Q: What does DFT (LDA) give for monoclinic InAl₂N₃ (Cm, No. 8)?
A: The formation enthalpy is -1.18 eV atom⁻¹.

Task: estimate the DFT-PBE result for triclinic Zn₃Cd₂HgS₆ (P1, No. 1).
Answer: formation enthalpy -0.62 eV atom⁻¹

Q: What does BLYP give for rhombohedral Mg₄Zn₃O₇ (R-3m, No. 166) (remark: doubtful: it includes the strain energy of another functional's geometry)?
A: The formation enthalpy is -2.33 eV atom⁻¹.

Q: What does DFT-PBE give for tetragonal Ti₄CN₃ (P4/mmm, No. 123)?
A: The formation enthalpy is -1.55 eV atom⁻¹.

Task: estimate the DFT-PBEsol result for hexagonal vanadium(II) selenide (P6₃/mmc, No. 194).
Answer: formation enthalpy -0.50 eV atom⁻¹

Q: What does DFT-r2SCAN give for SnSeS (Imma)?
A: The formation enthalpy is -0.46 eV atom⁻¹.

Q: What does DFT (LDA) give for rhombohedral HfZr₂Se₆ (R-3, No. 148) (remark: doubtful: it includes the strain energy of another functional's geometry)?
A: The formation enthalpy is -1.34 eV atom⁻¹.

Q: What does DFT-r2SCAN give for orthorhombic Ba₂CuO₃ (Immm, No. 71) (remark: doubtful: it includes the strain energy of another functional's geometry)?
A: The formation enthalpy is -2.22 eV atom⁻¹.

Q: What does DFT-PBEsol give for tetragonal SrAl₄ (I4/mmm, No. 139)?
A: The formation enthalpy is -0.22 eV atom⁻¹.

Q: What does SevenNet-0+D3(BJ) (machine-learned potential) give for trigonal Ga₂AlSb₃ (P3m1, No. 156)?
A: The formation enthalpy is -0.09 eV atom⁻¹.

Q: What does optB88-vdW give for orthorhombic W₂MoSi₆ (C222, No. 21) (remark: doubtful: it includes the strain energy of another functional's geometry)?
A: The formation enthalpy is -0.17 eV atom⁻¹.

Task: estimate the PET-OMat-S (machine-learned potential) result for monoclinic Sn₃GeHfSiN₈ (Pm, No. 6).
Answer: formation enthalpy -0.28 eV atom⁻¹

Task: estimate the PBE+D3(BJ) result for monoclinic BiSbTe₃ (Cm, No. 8).
Answer: formation enthalpy -0.12 eV atom⁻¹

Task: estimate the MACE-MPA-0+D3(BJ) (machine-learned potential) result for a sheet of orthorhombic SiP (Cmc21) (1 layer).
Answer: formation enthalpy -0.06 eV atom⁻¹

Q: What does MACE-MPA-0 (machine-learned potential) give for rhombohedral scandium orthoaluminate (R32, No. 155)?
A: The formation enthalpy is -3.35 eV atom⁻¹.

Task: estimate the DFT-PBE result for YScAl2N4 (Pmm2).
Answer: formation enthalpy -1.32 eV atom⁻¹

Task: estimate the revPBE result for tetragonal HfZrSi₂O₈ (I-4, No. 82) (remark: doubtful: it includes the strain energy of another functional's geometry).
Answer: formation enthalpy -2.91 eV atom⁻¹

Task: estimate the DFT-r2SCAN result for ilmenite-type NaNbO3 (R-3) (remark: doubtful: it includes the strain energy of another functional's geometry).
Answer: formation enthalpy -2.74 eV atom⁻¹
Measurements on NaNbO3 (Pbcm) find a formation enthalpy of -1315.9 kJ/mol (298 K).

Q: What does SevenNet-l3i5 (machine-learned potential) give for rhombohedral caesium hexafluorobismuthate (R-3, No. 148)?
A: The formation enthalpy is -2.28 eV atom⁻¹.

Q: What does PET-OMAD-S (machine-learned potential) give for monoclinic Bi₃SbS₂Te₃Se (Cm, No. 8) (remark: doubtful: it includes the strain energy of another functional's geometry)?
A: The formation enthalpy is -0.26 eV atom⁻¹.

Task: estimate the PET-OMat-S (machine-learned potential) result for a 2D slab of monoclinic VSnS₄ (P2/m, No. 10) (1 layer) (remark: doubtful: it includes the strain energy of another functional's geometry).
Answer: formation enthalpy -0.53 eV atom⁻¹

Task: estimate the DFT (LDA) result for orthorhombic Pb₅Sn₂S₄Se₃ (Imm2, No. 44) (remark: doubtful: it includes the strain energy of another functional's geometry).
Answer: formation enthalpy -0.52 eV atom⁻¹

Q: What does TPSS give for tetragonal K₂Zn₆O₇ (P4₂/mnm, No. 136) (remark: doubtful: it includes the strain energy of another functional's geometry)?
A: The formation enthalpy is -1.41 eV atom⁻¹.

Q: What does DFT-PBE give for SnSiGe2 (P3m1) (remark: doubtful: it includes the strain energy of another functional's geometry)?
A: The formation enthalpy is 0.13 eV atom⁻¹.

Q: What does DFT (LDA) give for a 2D slab of monoclinic antimony(III) sulfide (C2/m, No. 12) (1 layer)?
A: The formation enthalpy is -0.30 eV atom⁻¹.

Q: What does DFT (LDA) give for monoclinic magnesium titanium trioxide (C2/m, No. 12) (remark: doubtful: it includes the strain energy of another functional's geometry)?
A: The formation enthalpy is -3.11 eV atom⁻¹.
In experiments on MgTiO3 (R-3), the formation enthalpy is -1572 kJ/mol (powder, 298 K, quoted from thermochemical tables).

Q: What does DFT-PBEsol give for hexagonal Cu₃Sn (P6₃/mmc, No. 194) (remark: doubtful: it includes the strain energy of another functional's geometry)?
A: The formation enthalpy is -0.02 eV atom⁻¹.
As measured, Cu3Sn (ε) has a formation enthalpy of -31 kJ/mol, or -0.081 eV/atom (298 K).

Task: estimate the PET-OMat-S (machine-learned potential) result for trigonal YSc₂N₃ (P-3m1, No. 164).
Answer: formation enthalpy -1.86 eV atom⁻¹

Q: What does PET-OMat-S (machine-learned potential) give for hexagonal HfZr₂W₃N₆ (P-6, No. 174)?
A: The formation enthalpy is -1.07 eV atom⁻¹.

Task: estimate the DFT-r2SCAN result for MgZnO2 (P3m1) (remark: doubtful: it includes the strain energy of another functional's geometry).
Answer: formation enthalpy -2.30 eV atom⁻¹

Q: What does MACE-MPA-0 (machine-learned potential) give for rhombohedral LuGaO₃ (R3c, No. 161)?
A: The formation enthalpy is -2.87 eV atom⁻¹.

Task: estimate the MACE-MPA-0 (machine-learned potential) result for tetragonal lanthanum carbide.
Answer: formation enthalpy -0.26 eV atom⁻¹
In the lab, it shows a formation enthalpy of -17 kcal/mol (298 K).